Simulation summary

RPBE+D3 run on trigonal tellurium finished: V/N = 33.9 Å^3/atom [experiment: volume = 33.99 Å³/atom (diffraction)]
GGA-PBE run on SrSnO3 (strontium stannate) [No. 156] finished: V/N = 14.2 Å^3/atom [experiment: SrSnO3 (Pnma): volume = 13.13 Å³/atom (diffraction)]